According to r²SCAN, Eu in #67 has an interband ε2 (3 eV) of 4.5 and an interband ε2 (5 eV) of 2.4. According to r²SCAN+rVV10, Ba₂GaBiP in #11 has a mean Bader charge (Ba) of 1.29 e, a mean Bader charge (Ga) of -0.08 e, a mean Bader charge (Bi) of -0.99 e and a mean Bader charge (P) of -1.50 e. According to r²SCAN, Ba₂LuNbO₆ in #225 has a mean Bader charge (Ba) of 1.59 e, a mean Bader charge (Lu) of 2.18 e, a mean Bader charge (Nb) of 2.86 e and a mean Bader charge (O) of -1.37 e. At the r²SCAN level, Mg₅Pd₆Sn in #65 shows a formation energy of -0.70 eV per atom. At the r²SCAN level, Y₄Ru₂Zn in #166 shows a theoretical band gap of 0.00 eV. Experiment gives TiSnO3 (R-3) a band gap of 1.82 eV (powder, diffuse reflectance). According to r²SCAN, tetragonal perovskite TiSnO3 in P4mm has a theoretical least direct gap of 2.35 eV and a theoretical band gap with spin-orbit coupling of 1.24 eV. According to r²SCAN, Rb₂CoRh₂S₄ in #69 has a volume of 23.5 Å³ per atom. At the r²SCAN+rVV10 level, Rb₂PbSb₂ in #12 shows a theoretical band gap of 0.08 eV.